DFT results

In experiments on bulk CdTe (cubic, F-43m), the band gap is 1.45 eV. Calculations on the (101) CdTe surface (P42/mnm) (11.9 Å thick film) with HSE12+SOC yield a computed minimum vertical band gap of 2.226 eV. In the lab, Mo2Se3Te (alloy, P63/mmc) shows an optical gap of 1.42 eV (1 layer, photoluminescence peak). With HSE12s, we obtain for Mo2Se3Te (P2/m) a computed minimum vertical band gap of 1.408 eV. Calculations on CaAg2SiSe4 (I222) with r2SCAN yield a computed minimum vertical band gap of 0.952 eV. With HISS, we obtain for the (100) RhGeTe surface (Pbca) (9.5 Å thick film) a computed minimum vertical band gap of 0.767 eV. Calculations on the (11-20) Cs2PtF6 surface (P-3m1) (9.3 Å thick film) with HSE06 yield a computed minimum vertical band gap of 4.446 eV. Calculations on α-Na2UO4 with r2SCAN yield a computed minimum vertical band gap of 2.150 eV. With vdW-DF3-opt1, we obtain for the (100) Na2TlNbO4 surface (I-42m) (14.7 Å thick film) a computed minimum vertical band gap of 2.664 eV. Calculations on the (0001) surface of hexagonal K3Bi (P63/mmc) (5.4 Å film) with HISS+SOC yield a computed minimum vertical band gap of 0.347 eV. With HSEsol, we obtain for the (11-20) KTlI2 surface (R-3m) (12.3 Å thick film) a computed minimum vertical band gap of 3.486 eV. With HSE06+D3, we obtain for a 2D sheet of Na2H6PtO6 (P-3) (number of layers: 1) a computed minimum vertical band gap of 5.061 eV. With N12-SX, we obtain for AgZnGaSe3 (Cm) a computed minimum vertical band gap of 1.088 eV. Calculations on the (100) Cs2SnCl4Br2 surface (I4/mmm) (15.0 Å thick film) with HSEsol yield a computed minimum vertical band gap of 3.509 eV.